Relaxed structures from a DFT study of Sn on Se's site in GeSe (Pnma)

They can include metastable forms and reference structures, such as a clean host or a free molecule. Learned potentials proposed many of the starting structures, and made any amorphous part.

A periodic cell (Ge24Se23Sn, charge +2), relaxed in r2SCAN+rVV10:
48
Lattice="0 -3.7969 -9.0978 0 -11.3908 0 -10.9665 0 -4.5489" pbc="T T T"
Ge -9.535 -10.513 -13.049
Se -9.344 -8.54 -11.463
Se -9.477 -4.799 -11.499
Se -9.452 -12.514 -11.361
Ge -6.818 -8.286 -10.897
Ge -7.043 -4.737 -10.89
Ge -5.72 -11.939 -10.423
Sn -7.61 -13.666 -9.698
Ge -1.319 -8.663 -9.543
Ge -1.404 -4.69 -9.539
Se -6.892 -10.109 -9.157
Se -7.276 -6.492 -9.14
Se -3.795 -8.61 -9.017
Se -3.881 -4.786 -8.977
Se -3.829 -12.423 -8.841
Ge -9.375 -10.488 -8.764
Ge -9.724 -6.748 -8.536
Ge -10.581 -3.092 -8.216
Se -8.77 -12.61 -7.423
Ge -4.11 -10.409 -7.253
Ge -4.174 -6.733 -7.34
Ge -4.151 -3.046 -7.102
Se -9.232 -8.654 -6.938
Se -1.619 -10.449 -6.772
Se -1.666 -6.683 -6.758
Se -9.513 -4.898 -6.769
Se -1.627 -2.874 -6.84
Ge -6.968 -4.66 -6.285
Ge -6.763 -8.513 -6.25
Ge -6.374 -12.275 -6.029
Ge -1.264 -12.366 -5.173
Ge -1.407 -4.749 -5.167
Ge -1.292 -8.549 -5.049
Se -3.888 -4.666 -4.779
Se -7.071 -6.593 -4.571
Se -3.821 -12.345 -4.482
Se -7.137 -10.38 -4.522
Se -3.791 -8.567 -4.51
Se -7.191 -2.817 -4.549
Ge -9.641 -10.514 -4.092
Ge -9.695 -2.885 -4.1
Ge -4.24 -2.929 -2.962
Ge -4.193 -6.602 -2.945
Ge -4.137 -10.412 -2.797
Se -1.675 -10.467 -2.201
Se -1.735 -6.695 -2.184
Se -1.711 -2.898 -2.117
Ge -1.33 -8.557 -0.554

A periodic cell (Ge24Se23Sn, charge +1, atomic moments summing to 0.6 μB), relaxed in r2SCAN+rVV10 with forces of up to 0.21 eV/Å left:
48
Lattice="0 -3.7969 -9.0978 0 -11.3908 0 -10.9665 0 -4.5489" pbc="T T T"
Ge -9.482 -10.622 -12.961
Se -9.403 -4.809 -11.585
Se -9.224 -8.602 -11.433
Se -9.237 -12.56 -11.313
Ge -6.971 -4.743 -10.944
Ge -6.739 -8.389 -10.794
Ge -5.762 -12.094 -10.403
Ge -1.335 -8.618 -9.602
Ge -1.412 -4.72 -9.589
Sn -7.546 -13.883 -9.493
Se -7.194 -6.505 -9.171
Se -6.972 -10.249 -9.091
Se -3.794 -8.58 -8.999
Se -3.863 -4.765 -8.984
Se -3.816 -12.406 -8.833
Ge -9.506 -10.453 -8.69
Ge -9.684 -6.643 -8.62
Ge -10.179 -2.864 -8.258
Ge -4.108 -6.695 -7.31
Ge -4.11 -10.396 -7.242
Ge -4.085 -3.016 -7.08
Se -9.282 -8.53 -6.989
Se -9.403 -12.266 -6.865
Se -1.61 -10.448 -6.752
Se -1.609 -6.671 -6.77
Se -9.454 -4.819 -6.809
Se -1.566 -2.841 -6.788
Ge -6.949 -12.382 -6.352
Ge -6.787 -8.541 -6.328
Ge -6.949 -4.703 -6.342
Ge -1.281 -12.339 -5.091
Ge -1.287 -8.536 -5.061
Ge -1.278 -4.743 -5.12
Se -7.168 -10.454 -4.665
Se -3.8 -4.679 -4.718
Se -3.788 -8.572 -4.559
Se -7.059 -6.628 -4.629
Se -7.234 -2.846 -4.639
Se -3.792 -12.35 -4.521
Ge -9.663 -10.455 -4.097
Ge -9.696 -2.988 -4.083
Ge -4.264 -6.637 -2.963
Ge -4.177 -10.427 -2.867
Ge -4.167 -2.896 -2.937
Se -1.735 -10.438 -2.211
Se -1.793 -6.67 -2.216
Se -1.683 -2.881 -2.174
Ge -1.359 -8.542 -0.584

A periodic cell (Ge24Se23Sn, charge +4), relaxed in r2SCAN+rVV10:
48
Lattice="0 -3.7969 -9.0978 0 -11.3908 0 -10.9665 0 -4.5489" pbc="T T T"
Ge -9.772 -6.604 -13.069
Se -9.402 -12.356 -11.445
Se -9.435 -8.517 -11.44
Se -9.447 -4.637 -11.396
Ge -6.987 -11.871 -11.229
Ge -7.089 -5.108 -11.154
Ge -6.906 -8.437 -10.845
Sn -5.724 -14.221 -10.299
Ge -1.361 -12.338 -9.529
Ge -1.345 -4.701 -9.485
Ge -1.407 -8.631 -9.419
Se -7.146 -10.403 -9.261
Se -7.278 -6.557 -9.167
Se -3.925 -8.585 -9.057
Se -3.867 -12.441 -8.961
Se -3.889 -4.725 -8.994
Ge -9.611 -10.449 -8.572
Ge -9.747 -6.652 -8.452
Ge -10.4 -2.857 -8.128
Ge -4.301 -6.735 -7.357
Ge -4.269 -10.449 -7.349
Ge -4.098 -2.897 -7.176
Se -9.237 -12.332 -6.901
Se -9.164 -8.552 -6.881
Se -1.717 -10.513 -6.833
Se -1.77 -6.634 -6.792
Se -9.414 -4.763 -6.714
Se -1.63 -2.896 -6.723
Ge -6.761 -12.319 -6.197
Ge -6.706 -8.493 -6.192
Ge -6.93 -4.613 -6.204
Ge -1.125 -8.567 -5.252
Ge -1.241 -12.349 -5.13
Ge -1.356 -4.803 -5.05
Se -3.735 -12.405 -4.492
Se -7.101 -10.405 -4.542
Se -3.675 -8.57 -4.535
Se -7.126 -6.6 -4.474
Se -3.807 -4.793 -4.433
Se -7.198 -2.754 -4.433
Ge -9.611 -10.416 -4.13
Ge -9.73 -6.629 -4.044
Ge -3.768 -10.46 -3.04
Ge -4.097 -6.725 -2.781
Ge -4.094 -2.91 -2.775
Se -1.528 -10.459 -2.157
Se -1.676 -6.669 -2.089
Se -1.618 -2.871 -2.036

A periodic cell (Ge24Se23Sn, charge +3, atomic moments summing to 0.6 μB), relaxed in r2SCAN+rVV10:
48
Lattice="0 -3.7969 -9.0978 0 -11.3908 0 -10.9665 0 -4.5489" pbc="T T T"
Ge -9.693 -6.585 -13.096
Se -9.384 -12.306 -11.436
Se -9.381 -8.495 -11.442
Se -9.315 -4.673 -11.387
Ge -6.949 -11.777 -11.2
Ge -6.93 -5.209 -11.107
Ge -6.887 -8.409 -10.746
Sn -5.863 -14.176 -10.338
Ge -1.36 -12.361 -9.519
Ge -1.341 -4.716 -9.472
Ge -1.381 -8.657 -9.42
Se -7.162 -10.378 -9.177
Se -7.286 -6.553 -9.057
Se -3.894 -8.593 -9.043
Se -3.868 -4.763 -8.995
Se -3.854 -12.442 -8.936
Ge -9.643 -10.426 -8.549
Ge -9.775 -6.644 -8.464
Ge -10.467 -2.849 -8.164
Ge -4.231 -10.459 -7.322
Ge -4.259 -6.736 -7.337
Ge -4.108 -2.936 -7.206
Se -9.322 -12.317 -6.893
Se -9.248 -8.539 -6.85
Se -1.672 -10.504 -6.834
Se -1.721 -6.656 -6.775
Se -9.501 -4.755 -6.751
Se -1.631 -2.893 -6.72
Ge -7.005 -4.609 -6.362
Ge -6.836 -12.32 -6.269
Ge -6.769 -8.476 -6.227
Ge -1.099 -8.582 -5.217
Ge -1.252 -12.342 -5.13
Ge -1.343 -4.813 -5.062
Se -7.108 -10.402 -4.563
Se -7.108 -6.537 -4.58
Se -7.184 -2.803 -4.585
Se -3.756 -12.413 -4.479
Se -3.666 -8.579 -4.52
Se -3.787 -4.801 -4.443
Ge -9.584 -10.427 -4.058
Ge -9.676 -6.601 -4.044
Ge -3.832 -10.466 -3.003
Ge -4.101 -6.729 -2.79
Ge -4.125 -2.919 -2.781
Se -1.57 -10.477 -2.143
Se -1.67 -6.681 -2.086
Se -1.626 -2.886 -2.034

A periodic cell (Ge24Se23Sn, charge +4), relaxed in r2SCAN+rVV10 with forces of up to 0.13 eV/Å left:
48
Lattice="0 -3.7969 -9.0978 0 -11.3908 0 -10.9665 0 -4.5489" pbc="T T T"
Ge -9.841 -6.61 -13.058
Ge -9.661 -10.437 -12.994
Se -9.63 -12.471 -11.395
Se -9.405 -8.471 -11.374
Se -9.495 -4.67 -11.416
Ge -6.05 -11.448 -11.135
Ge -7.015 -4.754 -11.056
Ge -6.861 -8.066 -10.969
Sn -7.554 -13.497 -10.014
Ge -1.416 -12.541 -9.545
Ge -1.347 -4.728 -9.519
Ge -1.25 -8.691 -9.431
Se -6.822 -9.996 -9.334
Se -3.959 -12.477 -9.063
Se -3.753 -8.64 -9.097
Se -7.225 -6.353 -9.145
Se -3.862 -4.865 -9.092
Ge -9.316 -10.406 -8.797
Ge -9.646 -6.683 -8.499
Ge -10.484 -3.051 -8.182
Se -8.599 -12.57 -7.562
Ge -4.216 -10.514 -7.423
Ge -4.186 -6.772 -7.41
Ge -4.299 -3.016 -7.409
Se -9.114 -8.611 -6.944
Se -1.745 -10.576 -6.768
Se -1.672 -6.732 -6.781
Se -1.839 -2.96 -6.763
Se -9.41 -4.852 -6.717
Ge -6.686 -8.5 -6.14
Ge -6.897 -4.609 -6.114
Ge -6.31 -12.268 -6.003
Ge -1.383 -12.462 -5.122
Ge -1.21 -8.648 -5.139
Ge -1.343 -4.836 -5.139
Se -7.136 -10.392 -4.505
Se -3.704 -8.685 -4.503
Se -7.268 -2.722 -4.495
Se -3.858 -12.496 -4.402
Se -3.818 -4.867 -4.438
Se -7.136 -6.649 -4.332
Ge -9.662 -10.48 -4.142
Ge -3.813 -6.811 -2.947
Ge -4.08 -10.551 -2.731
Ge -4.125 -2.996 -2.709
Se -1.596 -10.559 -2.221
Se -1.562 -6.778 -2.064
Se -1.562 -2.96 -2.044

A periodic cell (Ge24Se23Sn, charge +2), relaxed in r2SCAN+rVV10 with forces of up to 0.12 eV/Å left:
48
Lattice="0 -3.7969 -9.0978 0 -11.3908 0 -10.9665 0 -4.5489" pbc="T T T"
Se -9.39 -8.459 -11.638
Se -9.441 -4.707 -11.625
Se -9.396 -12.357 -11.51
Ge -6.819 -11.941 -11.414
Ge -6.923 -8.308 -11.04
Ge -7.089 -4.522 -10.828
Ge -1.418 -12.47 -9.555
Ge -1.342 -4.69 -9.577
Se -7.098 -10.296 -9.486
Ge -1.392 -8.683 -9.467
Se -7.313 -6.507 -9.276
Se -3.981 -12.462 -9.063
Se -3.892 -8.608 -9.113
Se -3.856 -4.815 -9.088
Ge -9.481 -10.501 -8.763
Ge -9.755 -6.767 -8.636
Sn -7.586 -3.285 -8.361
Ge -10.803 -3.13 -8.307
Ge -4.246 -10.484 -7.41
Ge -4.232 -6.726 -7.384
Ge -4.084 -2.942 -7.431
Se -8.894 -12.487 -7.239
Se -9.191 -8.608 -6.976
Se -9.49 -4.792 -7.009
Se -1.722 -10.495 -6.893
Se -1.706 -6.681 -6.825
Se -1.688 -2.928 -6.791
Ge -6.039 -4.247 -6.286
Ge -6.533 -12.165 -6.213
Ge -6.738 -8.435 -6.241
Ge -1.327 -12.328 -5.171
Ge -1.247 -8.613 -5.189
Ge -1.395 -4.843 -5.176
Se -3.772 -12.434 -4.556
Se -7.073 -10.342 -4.583
Se -6.952 -2.662 -4.561
Se -3.71 -8.626 -4.527
Se -7.074 -6.61 -4.456
Se -3.746 -4.866 -4.366
Ge -9.52 -2.8 -4.289
Ge -9.579 -10.389 -4.213
Ge -9.625 -6.666 -4.132
Ge -4.132 -10.527 -2.859
Ge -4.059 -6.841 -2.768
Ge -4.204 -2.904 -2.837
Se -1.646 -10.494 -2.24
Se -1.644 -6.766 -2.104
Se -1.717 -2.908 -2.077

A periodic cell (Ge24Se23Sn, charge +1, atomic moments summing to 0.6 μB), relaxed in r2SCAN+rVV10:
48
Lattice="0 -3.7969 -9.0978 0 -11.3908 0 -10.9665 0 -4.5489" pbc="T T T"
Se -9.344 -8.496 -11.539
Se -9.405 -4.725 -11.456
Se -9.138 -12.348 -11.416
Ge -6.87 -8.369 -10.884
Ge -6.601 -12.166 -10.749
Ge -7.057 -4.675 -10.657
Ge -1.354 -8.64 -9.565
Ge -1.357 -4.701 -9.625
Se -7.091 -10.255 -9.222
Se -7.303 -6.618 -9.114
Se -3.786 -12.399 -9.006
Se -3.821 -8.602 -9.017
Se -3.817 -4.802 -9.042
Sn -7.213 -2.594 -8.847
Ge -9.549 -10.508 -8.729
Ge -9.779 -6.771 -8.491
Ge -10.485 -3.094 -8.268
Ge -4.13 -10.498 -7.344
Ge -4.154 -6.712 -7.338
Ge -4.085 -2.927 -7.322
Se -9.031 -12.514 -7.215
Se -9.322 -8.68 -6.887
Se -1.633 -10.488 -6.768
Se -1.655 -6.681 -6.767
Se -9.494 -4.871 -6.768
Se -1.603 -2.878 -6.795
Ge -6.937 -4.593 -6.432
Ge -6.823 -8.509 -6.331
Ge -6.522 -12.298 -6.166
Ge -1.355 -12.357 -5.099
Ge -1.307 -8.576 -5.07
Ge -1.384 -4.779 -5.126
Se -7.133 -6.572 -4.723
Se -7.059 -10.392 -4.563
Se -3.822 -4.768 -4.552
Se -7.134 -2.815 -4.62
Se -3.843 -12.407 -4.525
Se -3.798 -8.575 -4.53
Ge -9.57 -6.688 -4.057
Ge -9.634 -2.798 -4.109
Ge -9.535 -10.398 -4.039
Ge -4.219 -6.702 -2.863
Ge -4.244 -2.914 -2.871
Ge -4.231 -10.461 -2.846
Se -1.723 -10.475 -2.25
Se -1.722 -6.678 -2.202
Se -1.699 -2.896 -2.161
Ge -1.327 -8.588 -0.561

A periodic cell (Ge24Se23Sn, charge +1, atomic moments summing to 0.7 μB), relaxed in r2SCAN+rVV10:
48
Lattice="0 -3.7969 -9.0978 0 -11.3908 0 -10.9665 0 -4.5489" pbc="T T T"
Ge -9.514 -6.469 -12.947
Se -9.084 -12.225 -11.538
Se -9.11 -8.452 -11.44
Se -8.82 -4.561 -11.324
Ge -6.646 -12.1 -10.772
Ge -6.647 -8.441 -10.707
Ge -6.151 -4.773 -10.585
Ge -1.402 -12.459 -9.641
Ge -1.393 -8.632 -9.636
Ge -1.392 -4.848 -9.647
Se -7.103 -10.342 -9.08
Sn -7.123 -2.783 -9.081
Se -3.83 -12.486 -8.967
Se -7.059 -6.599 -9.017
Se -3.799 -8.68 -8.943
Se -3.793 -4.893 -8.877
Ge -9.632 -6.556 -8.679
Ge -9.669 -10.345 -8.646
Ge -9.808 -2.727 -8.522
Ge -4.093 -10.59 -7.271
Ge -4.025 -6.829 -7.184
Ge -4.022 -2.974 -7.205
Se -9.384 -8.446 -6.952
Se -9.525 -12.223 -6.877
Se -9.506 -4.652 -6.905
Se -1.584 -10.55 -6.757
Se -1.5 -6.754 -6.756
Se -1.538 -2.939 -6.752
Ge -7.056 -12.314 -6.475
Ge -6.862 -8.41 -6.484
Ge -7.042 -4.532 -6.45
Ge -1.272 -8.645 -5.067
Ge -1.259 -4.825 -5.053
Ge -1.296 -12.433 -5.046
Se -7.057 -10.382 -4.799
Se -7.112 -6.479 -4.807
Se -7.124 -2.734 -4.707
Se -3.817 -12.475 -4.603
Se -3.795 -8.666 -4.573
Se -3.769 -4.884 -4.621
Ge -9.557 -6.542 -4.071
Ge -9.451 -10.431 -3.987
Ge -4.339 -2.987 -2.96
Ge -4.237 -10.596 -2.937
Ge -4.218 -6.776 -2.938
Se -1.794 -10.552 -2.215
Se -1.789 -6.755 -2.195
Se -1.883 -2.942 -2.171

A periodic cell (Ge24Se23Sn, charge -2), relaxed in r2SCAN+rVV10 with forces of up to 0.12 eV/Å left:
48
Lattice="0 -3.7969 -9.0978 0 -11.3908 0 -10.9665 0 -4.5489" pbc="T T T"
Se -9.269 -8.487 -11.535
Se -9.147 -4.751 -11.489
Se -9.156 -12.283 -11.402
Ge -6.677 -12.244 -10.755
Ge -6.821 -8.48 -10.82
Ge -6.655 -4.732 -10.75
Ge -1.326 -12.37 -9.617
Ge -1.381 -8.553 -9.604
Ge -1.355 -4.786 -9.613
Se -7.137 -10.336 -9.145
Se -7.148 -6.648 -9.134
Se -3.781 -12.403 -8.961
Se -3.83 -8.615 -8.964
Se -3.8 -4.807 -8.955
Sn -7.183 -2.784 -8.958
Ge -9.635 -10.411 -8.587
Ge -9.647 -6.61 -8.581
Ge -9.817 -2.818 -8.587
Ge -4.104 -10.52 -7.274
Ge -4.091 -6.717 -7.256
Ge -4.144 -2.931 -7.288
Se -9.429 -12.256 -6.877
Se -9.365 -8.522 -6.901
Se -9.396 -4.746 -6.883
Se -1.603 -10.492 -6.711
Se -1.585 -6.69 -6.747
Se -1.601 -2.884 -6.701
Ge -6.845 -4.526 -6.572
Ge -6.889 -12.33 -6.502
Ge -6.869 -8.47 -6.289
Ge -1.296 -8.576 -5.061
Ge -1.252 -12.423 -4.989
Ge -1.261 -4.749 -5.01
Se -7.099 -2.779 -4.78
Se -7.185 -6.57 -4.698
Se -7.119 -10.379 -4.634
Se -3.782 -4.812 -4.551
Se -3.806 -12.396 -4.516
Se -3.807 -8.599 -4.516
Ge -9.568 -6.658 -4.08
Ge -9.576 -2.791 -4.092
Ge -9.524 -10.38 -3.979
Ge -4.252 -10.522 -2.863
Ge -4.252 -6.704 -2.869
Ge -4.409 -2.902 -2.918
Se -1.757 -10.485 -2.179
Se -1.738 -6.683 -2.172
Se -1.854 -2.869 -2.151

A periodic cell (Ge24Se23Sn), relaxed in r2SCAN+rVV10 with forces of up to 0.14 eV/Å left:
48
Lattice="0 -3.7969 -9.0978 0 -11.3908 0 -10.9665 0 -4.5489" pbc="T T T"
Ge -9.686 -6.762 -13.104
Ge -9.491 -10.605 -12.966
Se -9.256 -4.794 -11.544
Se -9.125 -12.516 -11.354
Se -9.198 -8.607 -11.391
Ge -6.747 -4.766 -10.976
Ge -6.715 -8.419 -10.734
Ge -5.749 -12.08 -10.357
Ge -1.395 -12.339 -9.654
Ge -1.415 -8.591 -9.624
Ge -1.469 -4.779 -9.594
Sn -7.402 -14.002 -9.492
Se -7.163 -6.51 -9.143
Se -6.994 -10.273 -9.02
Se -3.838 -8.595 -8.952
Se -3.885 -4.76 -8.879
Se -3.816 -12.419 -8.792
Ge -9.546 -10.435 -8.681
Ge -9.655 -6.612 -8.664
Ge -9.914 -2.811 -8.442
Ge -4.115 -10.423 -7.186
Ge -4.078 -6.713 -7.238
Se -9.317 -8.5 -6.992
Ge -4.045 -3.021 -6.979
Se -9.492 -4.751 -6.887
Se -9.526 -12.265 -6.842
Se -1.604 -10.44 -6.761
Se -1.548 -6.686 -6.762
Se -1.514 -2.836 -6.778
Ge -7.058 -12.38 -6.443
Ge -6.815 -8.508 -6.375
Ge -7.013 -4.66 -6.416
Ge -1.243 -12.332 -5.068
Ge -1.275 -8.543 -5.054
Ge -1.235 -4.728 -5.083
Se -3.769 -4.712 -4.765
Se -7.194 -10.445 -4.739
Se -7.083 -6.577 -4.693
Se -7.248 -2.842 -4.697
Se -3.783 -12.362 -4.568
Se -3.795 -8.583 -4.561
Ge -9.656 -10.461 -4.058
Ge -4.312 -6.644 -2.979
Ge -4.328 -2.911 -2.998
Ge -4.225 -10.462 -2.904
Se -1.803 -10.449 -2.168
Se -1.852 -6.691 -2.201
Se -1.877 -2.882 -2.164

A periodic cell (Ge24Se23Sn, charge +2), relaxed in r2SCAN+rVV10 with forces of up to 0.10 eV/Å left:
48
Lattice="0 -3.7969 -9.0978 0 -11.3908 0 -10.9665 0 -4.5489" pbc="T T T"
Ge -9.602 -14.162 -13.048
Ge -9.65 -6.562 -13.008
Se -9.319 -12.187 -11.437
Se -9.334 -8.529 -11.401
Se -9.224 -4.655 -11.33
Ge -6.85 -11.331 -11.177
Ge -6.79 -5.21 -11.042
Sn -6.129 -13.924 -10.671
Ge -6.884 -8.538 -10.615
Ge -1.383 -12.432 -9.511
Ge -1.338 -4.791 -9.478
Ge -1.307 -8.719 -9.445
Se -3.834 -8.67 -9.053
Se -3.891 -12.502 -8.966
Se -7.252 -6.503 -8.973
Se -3.843 -4.846 -9.042
Se -7.152 -10.373 -8.871
Ge -9.636 -10.443 -8.451
Ge -9.763 -6.628 -8.485
Ge -10.509 -2.817 -8.169
Ge -4.153 -6.778 -7.362
Ge -4.215 -10.522 -7.337
Ge -4.141 -3.018 -7.281
Se -1.649 -10.532 -6.852
Se -9.372 -12.324 -6.772
Se -9.322 -8.503 -6.805
Se -1.624 -6.682 -6.772
Se -9.603 -4.725 -6.786
Se -1.657 -2.931 -6.746
Ge -7.102 -4.528 -6.546
Ge -6.818 -8.416 -6.299
Ge -6.878 -12.323 -6.17
Ge -1.293 -12.369 -5.153
Ge -1.064 -8.625 -5.214
Ge -1.321 -4.818 -5.069
Se -7.17 -6.409 -4.83
Se -3.623 -8.608 -4.567
Se -7.187 -2.867 -4.568
Se -3.805 -12.445 -4.469
Se -7.141 -10.329 -4.494
Se -3.765 -4.865 -4.46
Ge -9.687 -6.569 -4.074
Ge -3.862 -10.47 -3.011
Ge -4.039 -6.787 -2.816
Ge -4.175 -2.971 -2.79
Se -1.604 -10.539 -2.145
Se -1.612 -6.751 -2.101
Se -1.65 -2.942 -2.05

A periodic cell (Ge24Se23Sn, charge +1, atomic moments summing to 0.6 μB), relaxed in r2SCAN+rVV10 with forces of up to 0.11 eV/Å left:
48
Lattice="0 -3.7969 -9.0978 0 -11.3908 0 -10.9665 0 -4.5489" pbc="T T T"
Ge -9.623 -6.615 -13.082
Se -9.297 -12.271 -11.465
Se -9.272 -8.543 -11.434
Se -9.214 -4.698 -11.413
Ge -6.824 -11.75 -11.092
Ge -6.778 -5.124 -11.035
Ge -6.831 -8.528 -10.671
Sn -6.221 -14.107 -9.919
Ge -1.202 -12.328 -9.586
Ge -1.233 -8.653 -9.526
Ge -1.227 -4.744 -9.51
Se -7.223 -6.574 -9.063
Se -3.682 -12.337 -9.004
Se -7.177 -10.388 -9.014
Se -3.751 -8.618 -9.011
Se -3.713 -4.923 -9.046
Ge -9.673 -10.446 -8.567
Ge -9.741 -6.629 -8.587
Ge -10.475 -2.828 -8.242
Ge -4.311 -2.945 -7.493
Ge -4.125 -10.49 -7.328
Ge -4.121 -6.758 -7.319
Se -9.369 -12.311 -6.872
Se -9.362 -8.522 -6.912
Se -9.515 -4.747 -6.873
Se -1.632 -10.479 -6.703
Se -1.648 -6.7 -6.672
Se -1.769 -2.874 -6.719
Ge -7.019 -4.602 -6.501
Ge -6.862 -8.459 -6.391
Ge -6.864 -12.314 -6.324
Ge -1.401 -12.387 -5.068
Ge -1.412 -4.749 -5.057
Ge -1.269 -8.599 -5.003
Se -7.167 -6.506 -4.823
Se -7.121 -10.37 -4.668
Se -7.186 -2.845 -4.679
Se -3.85 -4.804 -4.475
Se -3.892 -12.362 -4.358
Se -3.793 -8.61 -4.375
Ge -9.643 -6.598 -4.062
Ge -9.554 -10.415 -4.027
Ge -4.215 -2.936 -2.757
Ge -4.045 -10.469 -2.749
Ge -4.108 -6.677 -2.717
Se -1.576 -6.667 -2.178
Se -1.643 -10.481 -2.141
Se -1.594 -2.889 -2.105

A periodic cell (Ge48Se47Sn, charge +2), relaxed in r2SCAN+rVV10:
96
Lattice="-10.9665 0 9.0978 10.9665 0 9.0978 0 11.3908 9.0978" pbc="T T T"
Se -1.694 0.923 2.226
Ge -1.377 2.809 3.934
Sn 3.35 1.432 4.26
Ge 0.414 0.717 5.361
Ge -4.223 0.956 6.188
Se 1.978 2.669 6.389
Se 1.676 6.597 6.732
Se -1.56 4.728 6.769
Se -1.664 0.943 6.952
Ge 4.475 2.842 7.53
Ge -1.303 6.683 8.422
Ge -1.328 2.947 8.582
Se -3.831 6.7 8.954
Se -7.128 0.938 9.121
Se 3.881 0.923 9.077
Se -3.835 2.881 9.067
Se 7.07 2.861 9.127
Se 3.896 4.76 9.082
Ge 1.337 8.462 9.516
Ge 1.368 0.977 9.606
Ge 1.381 4.697 9.581
Ge -9.639 0.926 9.67
Ge -4.109 4.826 10.696
Ge -4.176 8.541 10.688
Ge 6.763 0.913 10.774
Ge -4.106 1.012 10.812
Ge 6.837 4.764 10.864
Se 1.614 2.845 11.333
Se -1.597 4.786 11.325
Se 1.6 6.599 11.261
Se 1.464 10.328 11.258
Se -1.612 0.986 11.352
Se -1.659 8.535 11.35
Se -9.316 2.638 11.53
Ge 4.119 2.866 11.918
Ge 4.087 6.635 11.905
Ge -6.768 6.813 11.868
Ge 3.857 10.414 12.003
Ge -5.855 3.152 12.286
Ge -1.225 2.899 12.969
Ge -1.443 10.43 12.999
Ge -1.321 6.661 13.063
Se 3.852 0.972 13.615
Se 7.093 2.833 13.624
Se 3.846 4.752 13.615
Se -6.911 5 13.623
Se 7.105 6.641 13.649
Se 3.749 8.528 13.636
Se -7.092 8.64 13.602
Se -3.813 6.669 13.694
Se -3.887 10.439 13.656
Se -3.776 2.917 13.804
Ge -9.447 4.745 14.015
Ge 1.359 0.951 14.213
Ge 1.354 4.714 14.21
Ge 1.247 8.428 14.256
Ge 6.838 8.547 15.346
Ge -4.103 0.929 15.431
Ge 6.879 4.736 15.353
Ge -4.141 8.556 15.392
Ge -4.093 4.877 15.481
Se 9.356 8.576 15.831
Se -1.615 0.993 15.927
Se 1.631 2.842 15.916
Se -1.609 4.775 15.987
Se 1.613 6.562 15.955
Se -1.649 8.544 16.004
Se 1.463 10.332 15.957
Ge 4.007 10.49 16.369
Ge 4.122 2.822 16.518
Ge 4.131 6.615 16.47
Ge -6.795 6.667 16.464
Ge -6.842 10.465 16.499
Ge 9.621 10.445 17.583
Ge -1.364 2.859 17.663
Ge -1.344 6.657 17.71
Ge -1.374 10.378 17.757
Se 3.85 8.596 18.079
Se 7.096 10.458 18.122
Se 3.931 4.731 18.229
Se -7.116 8.553 18.185
Se -3.853 6.666 18.272
Se -3.879 10.467 18.252
Ge 1.341 8.552 18.716
Ge 1.486 4.645 18.917
Ge -4.156 8.566 19.973
Se 1.606 10.472 20.398
Se -1.604 4.733 20.483
Se 1.679 6.661 20.451
Se -1.648 8.572 20.527
Ge 4.116 10.502 20.981
Ge -1.361 6.65 22.206
Ge -1.405 10.485 22.212
Se -3.931 10.51 22.748
Ge 1.376 8.547 23.275
Se 1.628 10.44 24.997

A periodic cell (Ge48Se47Sn, charge +1, atomic moments summing to 0.6 μB), relaxed in r2SCAN+rVV10:
96
Lattice="-10.9665 0 9.0978 10.9665 0 9.0978 0 11.3908 9.0978" pbc="T T T"
Se -1.645 0.928 2.274
Ge -1.35 2.812 3.98
Sn 3.518 1.175 4.211
Ge 1.428 4.714 5.012
Ge 0.939 0.881 5.319
Ge -4.18 0.95 6.238
Se 1.644 6.625 6.728
Se 1.555 2.866 6.814
Se -1.611 4.74 6.787
Se -1.665 0.948 6.902
Ge 4.063 2.795 7.319
Ge -1.352 2.893 8.548
Ge -1.323 6.67 8.45
Se 3.864 4.706 9.016
Se -3.837 6.708 9.004
Se -7.121 0.913 9.106
Se 3.842 0.937 9.056
Se -3.855 2.879 9.092
Se 7.091 2.858 9.132
Ge 1.333 8.445 9.534
Ge 1.34 0.93 9.634
Ge 1.352 4.718 9.6
Ge -9.625 0.931 9.697
Ge -4.131 4.813 10.734
Ge 6.813 0.943 10.813
Ge -4.107 1.009 10.819
Ge -4.143 8.541 10.759
Ge 6.853 4.746 10.861
Se 1.613 2.838 11.321
Se 1.609 6.606 11.3
Se 1.546 10.314 11.256
Se -1.617 0.985 11.38
Se -1.612 4.778 11.368
Se -1.642 8.534 11.384
Se -9.195 2.613 11.55
Ge 4.12 2.847 11.915
Ge 4.095 6.613 11.91
Ge -6.785 6.715 11.947
Ge 3.988 10.299 11.858
Ge -5.852 3.077 12.306
Ge -1.228 2.893 13.001
Ge -1.336 6.659 13.094
Ge -1.374 10.434 13.077
Se 3.85 0.96 13.616
Se 3.849 4.733 13.615
Se 3.8 8.514 13.611
Se -7.093 8.599 13.626
Se 7.103 2.835 13.653
Se -6.971 4.881 13.712
Se 7.098 6.646 13.653
Se -3.827 6.667 13.715
Se -3.863 10.437 13.67
Se -3.777 2.901 13.853
Ge 1.36 0.957 14.224
Ge 1.362 4.722 14.229
Ge 1.291 8.467 14.254
Ge 6.844 4.74 15.357
Ge 6.828 8.545 15.356
Ge -4.131 8.567 15.4
Ge -4.1 0.925 15.49
Ge -4.097 4.878 15.517
Se 1.639 2.845 15.931
Se 9.344 8.58 15.867
Se -1.609 0.978 15.973
Se -1.603 4.773 16.016
Se 1.637 6.588 15.956
Se -1.631 8.557 16
Se 1.533 10.36 15.984
Ge -6.816 6.631 16.44
Ge 4.041 10.451 16.436
Ge 4.145 2.809 16.515
Ge 4.161 6.607 16.504
Ge -6.835 10.443 16.48
Ge 9.618 10.436 17.628
Ge -1.364 2.86 17.717
Ge -1.349 6.675 17.717
Ge -1.378 10.444 17.71
Se 3.935 4.713 18.235
Se -7.12 8.518 18.152
Se 3.872 8.553 18.151
Se 7.103 10.455 18.182
Se -3.855 6.67 18.285
Se -3.884 10.465 18.265
Ge 1.363 8.508 18.759
Ge 1.498 4.591 18.953
Ge -4.158 8.574 19.984
Se 1.615 10.434 20.434
Se -1.595 4.737 20.504
Se 1.672 6.615 20.497
Se -1.647 8.577 20.542
Ge 4.124 10.469 21.003
Ge -1.363 6.654 22.218
Ge -1.406 10.483 22.232
Se -3.921 10.513 22.781
Ge 1.366 8.558 23.268
Se 1.626 10.44 24.998
